According to r2SCAN0, ordered Ba1.5Ca0.5Ag2SeTeF2 (I4mm) (+2.4% (001) biaxial strain) has a computed E_gap of 2.84 eV.
At the r2SCAN+D3(BJ) level, C8H10N14O4 (P-1) (+1% biaxial strain in the (001) plane) shows a V/N of 9.8 Å^3/atom. Experimentally, unstrained C8H10N14O4 (P-1) has a volume of 9.96 Å³/atom (150 K, diffraction).